ordered Sc0.5In0.5N (space group R-3m, No. 166) by GGA-PBE → calculated direct band gap 1.375 eV
ordered Sn0.125Si0.875 (space group Pmm2, No. 25), lattice parameters set to GeSi7 values by HSE (remark: doubtful: the step to a band edge, which was taken from another method's bands, may not hold here) → calculated direct band gap 0.775 eV
SSeZr, nanosheet by WC → calculated direct band gap 1.199 eV
OSZr (space group F-43m, No. 216) by HSE → calculated direct band gap 2.588 eV
LiO6SbSr3 (space group R-3c, No. 167) by PBE0@PBE → calculated direct band gap 5.893 eV
rutile-type O2Si, [001]–[100] shear strain: +2.4% by HSE06@PBE → calculated direct band gap 7.144 eV [measured: unstrained O2Si (P42/mnm): optical gap 8.75 eV (single crystal, 290 K, optical absorption threshold)]
zincblende SeZn (space group F-43m, No. 216), (001) in-plane biaxial strain of -4.5%, no out-of-plane cell relaxation by HSE06@PBE → calculated direct band gap 2.493 eV [measured: unstrained SeZn (F-43m): band gap 2.7 eV (bulk)]
ordered W0.5Mo0.5S2, nanosheet by GGA-PBEsol → calculated direct band gap 1.805 eV
cubic perovskite AlO3Y (space group Pm-3m, No. 221), pressurized to 10 GPa by HSE06@PBE → calculated direct band gap 5.435 eV
Cd2SnGeO6 (space group R3), on the lattice of Cu2SnGeO6 by PBE+U+D3 → calculated direct band gap 1.648 eV
HfO2 (space group Pbcn), at 6 GPa by GGA-PBE → calculated direct band gap 4.807 eV [measured: HfO2 (monoclinic, P21/c) at ambient pressure: smallest direct gap 5.61 eV (powder, 300 K, diffuse reflectance)]
AlO6ScY2 (space group P4/mmm, No. 123), pressurized to 10 GPa by GGA-PBE → calculated direct band gap 2.691 eV